Computed values

With PET-MAD-S 1.6 (machine-learned potential), we obtain for Cd3SnPb2As3Sb3 in Cm a volume per atom of 32 Å3/atom.
Experiment gives unstrained BaGa2B2O7 (Cmcm) a volume of 12.36 Å³/atom (diffraction). Calculations on BaGa2B2O7 in Cmcm ((001) biaxial strain, ε = -1.5%) with DFT-r2SCAN yield a volume per atom of 12 Å3/atom.
With rev-vdW-DF2, we obtain for ZrSe3 in P21/m (-0.8% uniaxial strain along [001]) a strain energy per atom of 0.251 meV per atom and a uniaxial tensile stress (negative in compression) of -0.364 GPa.
Calculations on GeCu2O4 in C2/c ((110) biaxial strain, ε = -1%) with DFT-PBEsol (remark: doubtful: it relaxed to a cell whose proportions differ from the given one's by over 8%) yield a volume per atom of 11 Å3/atom.
With DFT-r2SCAN, we obtain for Gd2MoO6 in I-42m (12 GPa) a largest on-site spin moment of 6.746 μ_B.
Calculations on CrMn2Pt in Fm-3m with DFT-r2SCAN (remark: doubtful) yield a net magnetic moment μ of 3.0 μB per atom.
With DFT (LDA), we obtain for MnP-type VS ((010) biaxial strain, ε = -0.8%) a calculated band gap of 0.0 eV.
With DFT-r2SCAN, we obtain for C3Si2 in Imma a density of electronic states g(E) within roughly 0.2 eV on either side of the Fermi level of 0.106 states/eV per atom.
Calculations on Hf4ZrSnN8 in Amm2 with MS2 yield a calculated minimum direct band gap of 0.657 eV.
Calculations on Cr2CdC in Cm (magnetic ordering: 120° spiral) with rVV10 (remark: doubtful) yield a net magnetic moment μ of 0.0 μB per atom.
Calculations on SnTiSe4 in P-42c with SevenNet-l3i5 (machine-learned potential) yield a lowest optical-branch frequency at the BZ center (negative for an imaginary mode) of 22.27 cm^-1.
Calculations on Ba5Mg in C2/m with DFT-PBEsol yield a formation energy from the elements of 0.0 eV per atom.
Calculations on CdSc2SnO6 in R3 (+1% uniaxial strain along [0001], other dimensions held) with HSE06+BSE yield a reflectance at 589 nm of 14.28 % and a refractive index n (λ = 589 nm) of 2.215.
Calculations on InAlSbAs in Pmm2 with DFT-r2SCAN yield a volume per atom of 29 Å3/atom.
With WC, we obtain for Cd3Ga3Si2SbO14 in P321 a CBM effective mass of 0.28 m_0.
Calculations on Fe2Ni in Immm ((010) biaxial strain, ε = +2%) with AM05 yield a density of electronic states g(E) within roughly 0.2 eV on either side of the Fermi level of 0.864 states/eV per atom, a mean magnitude of the group velocity on the Fermi surface of 2.994 10⁵ m/s, a DOS spin polarization near E_F of -62.46 % and a largest on-site spin moment of 2.560 μ_B.